Computed values

Within r²SCAN, the (221) surface of Nb6OsPd (Pm-3) is found to have a surface energy σ of 2.7 J/m². UZrC$_2$ (R$\bar{3}$m) (no spin) was studied in r²SCAN, where its atomic volume equals 14 Å³/atom. Within r²SCAN, Y11MoF36 (P1) (remark: the magnetic order is undecided) is found to have a largest local moment of 1.76 μB, a magnetization of 0.06 T and a ferromagnetic stabilization energy relative to the lowest competing magnetic order of 0.0 meV per magnetic atom. Rb$_2$TiW$_3$O$_{12}$ (R$\bar{3}$m) was studied in an optimally tuned hybrid (PBE-based), where its tuned fraction of short-range exact exchange equals 19.8 % and its position variance ⟨r²⟩ − ⟨r⟩² of the tuning Wannier function equals 1.25 Å². Mg$_5$CdS$_6$ (P31m) was studied in r²SCAN, where its shear modulus equals 20 GPa and its E-modulus equals 55 GPa. Y5Ge3 (P63/mcm) was studied in r²SCAN+rVV10, where its atomic volume equals 25 Å³/atom. PbFe$_2$(AsO$_4$)$_2$(OH)$_2$ (C2/m) was studied in r²SCAN+U, where its bulk modulus equals 95 GPa. Within r²SCAN, neutral V$_{Cu}$ in Ba$_2$Pt$_5$Cu$_5$ (Pmmm) (Cu-rich) is found to have a defect formation enthalpy ΔH$_f$ of 0.7 eV. Within r²SCAN, a (112) slab of BaPd$_2$As$_2$ (I4/mmm) is found to have a surface energy σ of 0.7 J/m². Within r²SCAN, neutral V$_{In}$ in roquesite (copper indium sulfide) is found to have a change in net spin moment caused by a single vacancy of 1.55 μB. Within r²SCAN+rVV10, a (203) slab of Sn$_4$SI$_6$ (C2/m) (remark: may be polar) is found to have a surface energy σ of 0.2 J/m². Within HSE06, SrAl2Te4 (I422) is found to have a calculated electronic band gap of 2.2 eV. A (10$\bar{1}$3) slab of Hf$_3$C$_2$N (P$\bar{3}$m1) was studied in PBEsol, where its surface energy σ equals 2.2 J/m². A dilute B solute in V2AlC MAX phase (P63/mmc) was studied in r²SCAN, where its C-site substitutional solution enthalpy of B equals -0.80 eV, its C-site substitutional solution enthalpy of B at solute saturation equals 0.81 eV and its change in supercell volume on replacing one carbon atom with boron equals 1.3 Å3. Within a search for surface states (r²SCAN), calcium metatantalate (Pm$\bar{3}$) (remark: may differ on a face or cut of like energy; the crystal distorts in a learned potential) is found to have a calculated intrusion of empty surface bands into the bulk gap of 0.00 eV, a calculated band gap narrowing due to occupied surface states of 0.20 eV and a calculated energy range of the band gap covered by surface states of 0.20 eV. A (001) slab of Mg$_4$In$_2$N (I4$_1$/amd) was studied in r²SCAN, where its workfunction equals 4.0 eV. TiPd$_2$ (I4/mmm) was studied in PBEsol, where its magnetization M equals 0.0 μB per atom. In the lab, Mg2GeO4 (Pnma) shows a density of 4.02 g/cm³ (orthorhombic). Within r²SCAN, Mg2GeO4 (Pnma) is found to have a density of 4.05 g/cm^3, an energy relative to competing phases of 22 meV atom⁻¹ and a cohesive energy E$_c$ of 5.20 eV atom⁻¹. Within r²SCAN, BaAl$_4$O$_7$ (Pnma) is found to have a magnetization M of 0.0 μB per atom. Within r²SCAN, rock-salt ScP (Fm-3m) is found to have a bulk resistivity at room temperature of 16 uOhm cm. Within r²SCAN, Ag$_8$Sn$_3$ (C2/m) is found to have a shear modulus of 18 GPa and an E-modulus of 52 GPa. Within r²SCAN, a (10$\bar{1}$0) slab of D024 HfPt$_3$ (P6$_3$/mmc) is found to have a surface energy σ of 2.2 J/m². Within r²SCAN, a (114) slab of YNi$_2$Ge$_3$ (I4/mmm) (no spin) is found to have a surface energy σ of 1.3 J/m². Within PBEsol, the (013) surface of Y6GaS4 (Cmcm) is found to have a surface energy σ of 1.1 J/m². ScV$_2$Al$_4$ (I4/mmm) was studied in r²SCAN, where its bulk modulus equals 109 GPa. In experiments on CeRhSi2 (Cmcm), the band gap is 0 eV (a metal, no gap). Within r²SCAN, CeRhSi$_2$ (Cmcm) is found to have a calculated electronic band gap of 0.0 eV. Ag$_{24}$OsP$_7$Te$_{32}$ (P1) was studied in r²SCAN+rVV10, where its largest local moment equals 0.33 μB, its magnetization equals 0.00 T and its ferromagnetic stabilization energy relative to the lowest competing magnetic order equals -2 meV per magnetic atom. Within r²SCAN, a (102) slab of ScIrIn$_5$ (P4/mmm) is found to have a surface energy σ of 0.9 J/m². HfPtSi (Pnma) was studied in LDA, where its shear modulus equals 114 GPa and its E-modulus equals 292 GPa. Within G0W0 with the Bethe-Salpeter equation (from r²SCAN), pyrochlore yttrium dititanate is found to have a calculated optical bandgap at the G0W0/BSE level of 4.40 eV, a lowest zero-momentum exciton energy E$_X$ (G0W0/BSE) of 4.43 eV and a calculated exciton binding energy included in the optical gap of 0.41 eV. A (001) slab of MnFe$_4$ (Fmmm) was studied in r²SCAN, where its surface energy σ equals 2.1 J/m². Within r²SCAN+rVV10, Ba$_2$S$_3$ (I4$_1$md) is found to have an average electron effective mass of 0.78 m_0.